Simulation summary

WNbC2 (P-6m2) by PBEsol+SOC => volume 10.8 Å³ per atom
Mg3BiAs (C2/m) by PBEsol => elastic Debye temperature 224.5 K
rock-salt PbSe (Fm-3m), +4.5% uniaxial strain along [001] by WC => volume 30.0 Å³ per atom; vs measured: unstrained PbSe (Fm-3m): volume 28.71 Å³/atom (diffraction)
MgCdS2 (P-4m2) by LAK => calculated band gap 2.88 eV